* CoNi7 (Fm-3m): TM spin polarization near EF -77.39 %, largest on-site spin moment 1.723 μB
* B19 TiAu (Pmma), +0.5% biaxial strain in the (001) plane: HSE06 spin polarization near EF -20.07 %, largest on-site spin moment 1.118 μB, energy relative to the unstrained structure 0.672 meV/atom, mean in-plane stress (negative in compression) 1.085 GPa; vs measured: TiAu (Pmma): ordered moment 0.15 μB (for Ti, at 2 K, by neutron diffraction, on a polycrystal)